spinel ZnIn2O4 (Fd-3m), neutral antisite zinc on the indium sublattice (ZnIn), 28-site supercell
functional: HSEsol
calculated widest gap near the Fermi level: 1.764 eV
calculated gap between filled and empty levels: 0.000 eV
net spin moment of the cell: 1 μB
largest spin moment on one atom: 0.146 μB

Ge1 O8 Sn3 (Pmmm), neutral hydrogen interstitial defect (H_{i}), 24 atoms per supercell, pure elements as reference
functional: SevenNet-0+D3(BJ) (machine-learned potential)
formation energy: 0.09 eV

4H-PbI2 (P63mc), Cu substituting for Pb, 1 in 8
functional: PBE+D3
remark: doubtful
net spin moment of the cell: 1 μB
largest spin moment on one atom: 0.320 μB

Ge1 O8 Si1 Sn2 (C2), neutral oxygen monovacancy (VO) (site 1 of 4), 24-site supercell
functional: r2SCAN
mean outward shift of the defect site's first shell of neighbours: -0.059 Å
largest shift of a host atom: 0.444 Å

TiGeO4 (Cmmm), (010) surface, 6.4 Å film
functional: PW91
electron affinity: 6.10 eV

S-phase MgCuAl2 (001) surface, 14.1-Å-thick slab
functional: PBEsol
surface energy: 1.57 J/m2

CdI2-type FeBr2
functional: RPBE
net magnetic moment: 1.33 μB/atom
observed: saturation moment per atom = 1.416 μB (in a saturating field, 4.2 K, magnetization above the metamagnetic transition at 3.15 T)

Al2AsP (P-4m2)
functional: B3LYP
calculated band gap: 2.62 eV

InAl5As6 (P-3m1), Pb substituting for Al (site 2 of 3), 20% Pb
functional: LDA
density of states within about 0.4 eV of the Fermi level: 0.337 states/eV per atom

Ge1 Si1 Sn1 (100) surface (C2/m), H-terminated 12.4 Å slab
functional: PBEsol
ionization energy: 4.37 eV

Mo1 Si6 W2 (001) surface (C222), 19.8-Å-thick slab
functional: PET-OMat-S (machine-learned potential)
surface energy: 1.64 J/m2

wolframite InTaO4, neutral antisite tantalum on the indium sublattice (TaIn), 24-site supercell
functional: PBE
calculated widest gap near the Fermi level: 3.287 eV
calculated gap between filled and empty levels: 0.000 eV

α-Sr2VO4 (I4/mmm), (001) surface, 12.6 Å film
functional: r2SCAN
density of states within about 0.2 eV of the Fermi level: 0.330 states/eV per atom
spin polarisation near the Fermi level: 93.79 %
largest spin moment on one atom: 0.771 μB

Ag1 Hf2 Sb3 (P-4m2), neutral silver monovacancy (VAg), 24-site supercell
functional: PBE
remark: doubtful: the average over energy may be far from the value at the Fermi level itself, and can even change the other way
density of states within about 0.4 eV of the Fermi level: 0.474 states/eV per atom

Ge3Si3N8 (P-6), Ga substituting for Ge, 1 in 6
functional: PBEsol
remark: doubtful: the moment doesn't fit the electron count, so bands are partly filled on this k-mesh
calculated widest gap near the Fermi level: 3.138 eV
calculated gap between filled and empty levels: 0.000 eV

ZrTa2C3 (P-3m1), neutral Ta vacancy, 24-atom cell
functional: r2SCAN
mean outward shift of the defect site's first shell of neighbours: 0.074 Å
largest shift of a host atom: 0.082 Å

K1 Li1 Te1 (P4/nmm), neutral antisite lithium on the tellurium sublattice (LiTe), (001)-oriented, in-plane biaxial strain of +1.5%, supercell size 24 atoms
functional: HSE06
remark: doubtful: the moment doesn't fit the electron count, so bands are partly filled on this k-mesh
calculated widest gap near the Fermi level: 0.970 eV
calculated gap between filled and empty levels: 0.000 eV
net spin moment of the cell: 0.750 μB
largest spin moment on one atom: 0.033 μB

Ge1 Sb2 Se4 (R-3m), neutral germanium monovacancy (VGe), 28 atoms per supercell, pure elements as reference
functional: r2SCAN+rVV10
remark: doubtful: it includes the strain energy of another functional's geometry
formation energy: 0.48 eV

A7 Sb (0001) surface, 14.7-Å-thick slab
functional: r2SCAN+D3(BJ)
remark: doubtful
work function: 4.31 eV
observed: Sb (R-3m): work function = 4.56 eV (mean of literature values, surface cleanliness less certain)

Nb6AlGa (Pm-3), Pb substituting for Ga, 1 in 4
functional: LDA
remark: doubtful: it includes the strain energy of another functional's geometry
substitution energy: 1.03 eV

Mo2S2SeTe (P3m1), Bi substituting for Te, 1 in 4
functional: PET-OMat-S+D3(BJ) (machine-learned potential)
substitution energy: 0.86 eV

Ni1 Ru1 Si2 (Pmn2_1)
functional: PBEsol
remark: without LO-TO splitting
highest zone-center phonon frequency: 514 cm-1

AlNb2 (P63/mmc), (11-20) surface, 9.3 Å film
functional: PBEsol
work function: 4.62 eV

Ag6 As1 O8 Sb1 (P23)
functional: SevenNet-0 (machine-learned potential)
volume: 15.6 Å³/atom

diamond cubic Si (Fd-3m)
functional: LDA
volume: 19.8 Å³/atom
observed: volume = 20.02 Å³/atom (298 K, diffraction)

Si1 Ti1, (010) film, thickness t ≈ 12 Å
functional: PBE
density of states within about 0.2 eV of the Fermi level: 0.691 states/eV per atom

Ge3 Si4 Sn1 (P3m1), substitutional phosphorus impurity at the germanium site (PGe) (site 1 of 3), 1 out of 12
functional: rev-vdW-DF2
density of states within about 0.4 eV of the Fermi level: 0.166 states/eV per atom

Ge3 Si1 Sn2 (P3m1), neutral antisite germanium on the silicon sublattice (GeSi), 24 atoms per supercell, pure elements as reference
functional: LDA
formation energy: -0.15 eV

B1 Ni2 (101) surface (I4/mcm), 4.8-Å-thick slab
functional: PBEsol
density of states within about 0.2 eV of the Fermi level: 0.516 states/eV per atom

Cr1 S2 (110) surface (I-42d), 7.2-Å-thick slab
functional: LDA
remark: doubtful: the cells may differ in a second way, such as a distortion that only some of them made, so their differences needn't come from the stated change
net magnetic moment: 0.48 μB/atom

B3 Ir2 (100) surface (C2/m), 10.5-Å-thick slab
functional: PBE
mean distance to the nearest neighbour: 1.966 Å
distance between the film's outermost nuclei: 9.068 Å
shortest distance between two atoms: 1.733 Å

Ge1 Ir2 Pt2 Si3 (Pm)
functional: PBE
density of states within about 0.4 eV of the Fermi level: 0.170 states/eV per atom